Computed values

When a substitutional Ag impurity at the Cu site (next to 8 Cu) in Pd3Cu4 (space group R-3) (substitution level 1/16) is calculated with WC (remark: doubtful), the density of states within about 0.4 eV of the Fermi level is 0.588 states/eV per atom.
When a substitutional Li impurity at the Cu site in gamma-TiCu (space group P4/nmm) (x_Li = 25%) is calculated with WC, the density of states within about 0.4 eV of the Fermi level is 0.650 states/eV per atom.
When Cu substituting for Ir (site 1 of 3) in La2ScIr4Sb3 (space group C222) (1 in 12) is calculated with optB88-vdW, the density of states within about 0.4 eV of the Fermi level is 0.611 states/eV per atom.
We ran GGA-PBEsol on Ta3Nb2CrC6 (space group P3m1) and found that its density of states within about 0.4 eV of the Fermi level is 0.405 states/eV per atom, its spin polarisation near the Fermi level is 15.82 % and its largest spin moment on one atom is 1.574 μB.
We ran r²SCAN on Be substituting for Cu in Cu (space group Fm-3m) (3.7% Be) (remark: doubtful) and found that its density of states within about 0.4 eV of the Fermi level is 0.258 states/eV per atom.
We ran r²SCAN on BaRhCoSn2 (space group P4/nmm) and found that its density of states within about 0.4 eV of the Fermi level is 0.850 states/eV per atom.
When a substitutional W impurity at the vanadium site in VCoSi (space group P63mc) (substitution level 1/12) is calculated with GAM, the density of states within about 0.4 eV of the Fermi level is 0.636 states/eV per atom.
When V8SO15 (space group Imm2) is calculated with HSE06, the density of states within about 0.4 eV of the Fermi level is 0.030 states/eV per atom, the spin polarisation near the Fermi level is 100 % and the largest spin moment on one atom is 1.133 μB.
We ran r²SCAN on Pt substituting for Ru in MgSc3Ru2 (space group P4/mmm) (1 in 8) and found that its density of states within about 0.4 eV of the Fermi level is 0.493 states/eV per atom.
We ran HISS+SOC on Ta3Ti2VC6 (space group P-1) and found that its density of states within about 0.4 eV of the Fermi level is 0.266 states/eV per atom.
When a substitutional Al impurity at the Si site (5-fold site) in SrNiSi3 (space group I4mm) (substitution level 1/27) is calculated with HSE06, the density of states within about 0.4 eV of the Fermi level is 0.275 states/eV per atom.
We ran GGA-PBEsol on a substitutional Al impurity at the Ga site (4-fold site) in Sc3RuCoGa4 (space group P3) (substitution level 1/12) and found that its density of states within about 0.4 eV of the Fermi level is 0.556 states/eV per atom.
We ran HSE06 on a substitutional Al impurity at the Au site in TiAu4 (space group I4/m) (x_Al = 6.25%) (remark: doubtful: the average over energy may be far from the value at the Fermi level itself, and can even change the other way) and found that its density of states within about 0.4 eV of the Fermi level is 0.488 states/eV per atom.
When a substitutional In impurity at the Al site (next to 6 Al, 3 Co, 2 Ni and 3 Rh) in RhCoNiAl3 (space group P3m1) (x_In = 11.1%) is calculated with LDA, the density of states within about 0.4 eV of the Fermi level is 0.590 states/eV per atom, the net spin moment of the cell is 0.000 μB and the largest spin moment on one atom is 0.000 μB.
When Rh4PtAl5 (space group P4/mmm) is calculated with BLYP, the density of states within about 0.4 eV of the Fermi level is 0.323 states/eV per atom.
We ran GGA-PBEsol on Pt2Cu (space group I41/amd) (remark: doubtful) and found that its density of states within about 0.4 eV of the Fermi level is 0.439 states/eV per atom.
We ran r2SCAN+rVV10 on Mg7InCu2Ga2 (space group I222) (two dopants in close proximity) and found that its density of states within about 0.4 eV of the Fermi level is 0.346 states/eV per atom.
We ran GGA-PBEsol on a neutral missing Y atom (16-fold site) in YRh2Pt (space group C2/m) (supercell of 36 atoms) and found that its density of states within about 0.4 eV of the Fermi level is 0.824 states/eV per atom.
We ran rev-vdW-DF2 on neutral antisite Se on the Te sublattice (site 2 of 2) in Pt5S5Se3Te2 (space group P3m1) (supercell of 45 atoms) and found that its density of states within about 0.4 eV of the Fermi level is 0.271 states/eV per atom.
We ran r²SCAN on Pd6SnAs (space group C2/m) and found that its density of states within about 0.4 eV of the Fermi level is 0.486 states/eV per atom.
We ran LDA on neutral antisite Pt on the Mg sublattice in Mg2Pt4AlSi3 (space group P-4m2) (supercell of 40 atoms) and found that its density of states within about 0.4 eV of the Fermi level is 0.388 states/eV per atom.
We ran v2-sregTM on ScHfRhCo (space group F-43m) and found that its density of states within about 0.4 eV of the Fermi level is 0.525 states/eV per atom, its spin polarisation near the Fermi level is 29.72 % and its largest spin moment on one atom is 1.209 μB.
When a neutral Fe vacancy in HfFe4Ge2 (space group P42/mnm) (28-atom cell) is calculated with r2SCAN+rVV10, the density of states within about 0.4 eV of the Fermi level is 0.592 states/eV per atom, the spin polarisation near the Fermi level is -27.07 %, the net spin moment of the cell is 36.88 μB and the largest spin moment on one atom is 2.852 μB.
When a neutral Si vacancy in RuPd5GeSi2 (space group Amm2) (36-atom cell) is calculated with HSE06, the density of states within about 0.4 eV of the Fermi level is 0.361 states/eV per atom.
We ran r²SCAN on TiCu2 (space group Fd-3m) and found that its density of states within about 0.4 eV of the Fermi level is 0.809 states/eV per atom, its spin polarisation near the Fermi level is 20.06 % and its largest spin moment on one atom is 1.421 μB.
We ran HSE06 on neutral antisite Pt on the Rh sublattice in Mg3RhPt2In3 (space group P31m) (supercell of 54 atoms) and found that its density of states within about 0.4 eV of the Fermi level is 0.359 states/eV per atom.
When a substitutional Ta impurity at the Ti site (3-fold site) in WTiC2 (space group P31m) (substitution level 1/9) is calculated with HSE06, the density of states within about 0.4 eV of the Fermi level is 0.292 states/eV per atom.
When Co2FeSi (space group Fm-3m) is calculated with MVS, the density of states within about 0.4 eV of the Fermi level is 0.347 states/eV per atom, the spin polarisation near the Fermi level is -17.57 % and the largest spin moment on one atom is 3.092 μB. In experiments on it, the ordered moment is 2.6 μB (L2_1 full Heusler, for Fe, 300 K, XMCD at L2).
When a substitutional C impurity at the B site in Ti2TaB6 (space group P6/mmm) (substitution level 1/18) is calculated with BEEF-vdW, the density of states within about 0.4 eV of the Fermi level is 0.254 states/eV per atom.
We ran PBEsol+U on Ag substituting for Co in Ba2UCoO6 (space group Fm-3m) (1 in 4) (remark: doubtful) and found that its density of states within about 0.4 eV of the Fermi level is 0.119 states/eV per atom and its spin polarisation near the Fermi level is -3.97 %.
When Hf4W2Al5Sn (space group C2) (pair in the middle configuration) is calculated with r²SCAN, the density of states within about 0.4 eV of the Fermi level is 0.534 states/eV per atom and the interaction energy of the pair (negative for attraction) is -0.058 eV.
We ran GGA-PBEsol on neutral interstitial B in Rh7Ga (space group Fm-3m) (supercell of 32 atoms) (remark: doubtful: the average over energy may be far from the value at the Fermi level itself, and can even change the other way) and found that its density of states within about 0.4 eV of the Fermi level is 1.001 states/eV per atom.